{"compound": "ZnTe", "space_group": "P6422, hexagonal", "system": "biaxially strained by +1.2% in the (11-20) plane", "method": "DFT-HSE06", "atomic volume [Å3/atom]": 26.5, "expt.": "unstrained ZnTe (F-43m): volume 28.08 Å³/atom (diffraction)"}
{"compound": "Hf3S4Te2", "space_group": "C2/m", "method": "HISS", "electronic density of states near the Fermi level (within about 0.2 eV) [states/eV per atom]": 0.026}
{"compound": "MgSnN2", "space_group": "I-42d", "system": "-1% uniaxial strain along [100]", "method": "DFT (LDA)", "calculated band gap [eV]": 1.05, "expt.": "unstrained MgSnN2 (alloy, Fm-3m): band gap 2.3 eV"}
{"compound": "Ta3WCo2", "space_group": "Fmm2", "system": "-0.75% biaxial strain in the (001) plane", "method": "DFT-r2SCAN", "lowest zone-centre optic mode frequency (negative when imaginary) [cm^-1]": 91.49}
{"compound": "CrB4", "space_group": "Immm, orthorhombic", "system": "uniaxially strained by +0.8% along [100]", "method": "DFT (LDA)", "electronic density of states near the Fermi level (within about 0.2 eV) [states/eV per atom]": 0.106, "energy difference ΔE with respect to the unstrained lattice [meV/atom]": 0.643, "longitudinal stress in uniaxial tension (+) or compression (−) [GPa]": 3.659}
{"compound": "In2CoNiSb2", "space_group": "R3m", "method": "N12", "atomic volume [Å3/atom]": 19.1}
{"compound": "Ca2MgN2", "space_group": "C2/m, monoclinic", "system": "biaxially strained by -0.5% in the (001) plane", "method": "DFT-HSE06", "calculated band gap [eV]": 1.17}
{"compound": "ZnAl2GeN4", "space_group": "Pm, monoclinic", "system": "fixed ZnAl2SnN4 cell", "method": "GW (G₀W₀@r2SCAN)", "calculated band gap [eV]": 2.80}
{"compound": "InGa7Se6S2", "space_group": "P3m1, trigonal", "method": "rVV10", "calculated band gap [eV]": 0.30}
{"compound": "NS2O", "space_group": "P-1, triclinic", "system": "at p = 6 GPa", "method": "r2SCAN+D3(BJ)", "remark": "without LO-TO splitting", "highest-frequency Γ mode without LO–TO splitting [cm^-1]": 1191}
{"compound": "Ta7Mo", "space_group": "Cmmm", "method": "DFT-HSE06", "lowest zone-centre optic mode frequency (negative when imaginary) [cm^-1]": 92.09}
{"compound": "NaLuPo2", "space_group": "R-3m, rhombohedral", "system": "uniaxially strained by +2.4% along [11-20]", "method": "DFT-HSE06", "calculated minimum direct band gap [eV]": 1.959}